Task: estimate the GGA-PBEsol result for Zn4SnS6 (space group Cc).
Answer: CBM effective mass 0.26 m_e

Q: What does GGA-PBEsol give for ordered ZnS0.6Te0.4 (space group C2) (uniaxial [010] strain of +1%)?
A: The CBM effective mass is 0.12 m_e.

Q: What does PBE+D4 give for cubic double perovskite Sr2AlSbO6 (external pressure of 10 GPa)?
A: The CBM effective mass is 0.33 m_e.

Task: estimate the GGA-PBEsol result for HfZr2TiO8 (space group Pm).
Answer: CBM effective mass 1.16 m_e

Task: estimate the GGA-PBEsol result for an atomically thin sheet of Ga2Te2ClI (both in-plane lattice constants changed by +0.75%) (remark: doubtful: the k-points may have missed a band edge, or a crossing of bands).
Answer: CBM effective mass 0.32 m_e

Task: estimate the WC result for ordered Sc0.5In0.5N (space group R-3m).
Answer: CBM effective mass 0.70 m_e

Q: What does r²SCAN give for AgCu7O4 (space group P2/m)?
A: The CBM effective mass is 2.66 m_e.

Task: estimate the GGA-PBE result for MgHg3Ge2Se8 (space group C2) (+0.8% equibiaxial strain in (001)).
Answer: CBM effective mass 0.09 m_e

Task: estimate the RPBE result for Li4ZrTiSi2O10 (space group P4mm) (-2.4% equibiaxial strain in (001)).
Answer: CBM effective mass 1.92 m_e

Q: What does GGA-PBE give for IGZO (space group R3m) (uniaxial [11-20] strain of -0.5%)?
A: The CBM effective mass is 0.18 m_e.
As measured, unstrained InGaZnO4 (R-3m) has an electron mass of 0.2 m_e (Seebeck coefficient against carrier density).

Task: estimate the GGA-PBE result for HfGeSi2O8 (space group I-4m2).
Answer: CBM effective mass 0.38 m_e

Task: estimate the r²SCAN result for ordered Sn0.5Ge0.5C (space group Cm) (+1% equibiaxial strain in (001)).
Answer: CBM effective mass 0.18 m_e